titanium aluminium carbide 312 in P6₃/mmc, #194 was studied in vdW-DF3-opt2, where its bulk modulus equals 164 GPa. In the lab, Ti3AlC2 (P63/mmc) shows a bulk modulus of 165 GPa (295 K).